| Crystal | Symmetry | Case | Method | Remark | Result | measured |
|---|---|---|---|---|---|---|
| Mg3Ga2Si2 | Immm | - | r²SCAN | - | magnetic moment 0.0 μB/atom | - |
| CuPN2 | I-42d | - | r²SCAN | - | electronic contribution to the dielectric constant from r2SCAN 6.07 | - |
| kyawthuite (BiSbO4) | - | - | DD-r2SCANH with spin-orbit coupling | - | calculated band-gap energy 4.8 eV | - |
| Mg2PtSi | P6_3/mmc | - | r²SCAN | - | compression modulus 109 GPa | - |
| Ca2NiO4 | I4/mmm | - | r2SCAN+DMFT at 600 K with no U on the anions, paramagnetic, from the conductivity under 0.5 eV | - | plasma energy from the DMFT conductivity integrated up to 0.5 eV 3.07 eV | - |
| ZnMnTe2 | P-4m2 | - | r2SCAN+rVV10 | - | volumetric mass density 5.30 g/cm^3; decomposition energy (negative if stable) 21 meV/atom; cohesive energy (E_coh) 3.07 eV/atom | - |
| Sc2PdS | Cmcm | - | r2SCAN+rVV10 | - | calculated band-gap energy 0.0 eV | - |
| ZrPdGe | Pnma | - | r²SCAN | - | shear elastic modulus 83 GPa; E-modulus 212 GPa | - |
| Sb4Se3 | Pnma | - | r2SCAN+D4 | - | shear elastic modulus 6 GPa; E-modulus 15 GPa | - |
| Fe6Si2B | P-62m | - | r²SCAN | - | reflectance at a wavelength of 58.4 nm from time-dependent density functional theory 23.6 %; reflectance at a wavelength of 30.4 nm from time-dependent density functional theory 0.72 %; attenuation length at a wavelength of 58.4 nm from time-dependent DFT 8.3 nm; attenuation length at a wavelength of 30.4 nm from time-dependent DFT 24.5 nm | - |
| CuCdF4 | I4/mcm | - | r2SCAN+U | - | shear elastic modulus 36 GPa; E-modulus 98 GPa | - |
| (114)-oriented Fe5Al2Si surface | I4/mmm | - | r²SCAN | - | surface energy σ 1.8 J m-2 | - |
| Al4SiC4 | Pnma | - | r²SCAN | - | calculated band-gap energy 1.6 eV | Al4SiC4 (hexagonal wurtzite-type Al4SiC4, P63mc): band gap 2.5 eV (phase modulated spectroscopic ellipsometry) |
| (010)-oriented NaNb2O4 surface | Pbcm | - | r²SCAN | - | surface energy σ 0.6 J m-2 | - |
| Fe2Pt3Al | Cmmm | - | r²SCAN | - | largest atom-resolved magnetic moment 3.32 Bohr magnetons; saturation magnetisation μ_0M_s 0.99 T; absolute spin polarisation at the Fermi level 49 %; energy of the lowest non-ferromagnetic order relative to the ferromagnetic state 27 meV per magnetic atom | - |
| (10-1)-oriented Ta12WO33 surface | C2 | - | r2SCAN+rVV10 | - | ionisation energy 5.6 eV | - |
| Sc4CoZn3 | P4/mmm | - | r2SCAN, from the optical spectrum | - | intraband plasma energy ħω_p 3.76 eV | - |
| TiGe4O10 | P-1 | - | r²SCAN | - | compression modulus 248 GPa | - |
| ZnInGaO4 | R3m | - | AMSET without the carriers' screening of phonons (r2SCAN's bands fitted to HSE06's, with spin-orbit coupling) | - | AMSET-calculated electron mobility μe at 900 K 24 cm²/(V s); peak n-type thermoelectric power factor S²σ at 900 K from AMSET 2.9 μW/(cm K²); Seebeck coefficient calculated with AMSET at 900 K and an electron concentration of 10¹⁹ cm⁻³ -249 μV/K; peak dimensionless figure of merit for electron carriers at 900 K with an assumed phonon thermal conductivity κph 0.21; electron mobility μe at 900 K along the second-highest-mobility axis (AMSET) 24 cm²/(V s); polar optical phonon scattering rate of electrons in the pure crystal at 900 K 270.8 per ps | - |
| Sc3Zr2N4 | R-3m | (10-14) surface | r²SCAN | - | work function 2.6 eV | - |
| Zn3BeTe4 | I-42m | - | TASK | - | calculated direct–fundamental bandgap difference (TASK) 0.15 eV | - |
| DyPaO4 | P4/mmm | (101) surface | r²SCAN | 4f levels left out | ionisation energy 6.5 eV | - |
| Pd5Se4 | I4/m | - | r²SCAN | - | shear elastic modulus 15 GPa; E-modulus 43 GPa | - |
| Zr4CN3 | R-3m | - | r²SCAN | - | volumetric mass density 7.05 g/cm^3; decomposition energy (negative if stable) 14 meV/atom; cohesive energy (E_coh) 7.32 eV/atom; DOS at EF 0.29 per eV per atom | - |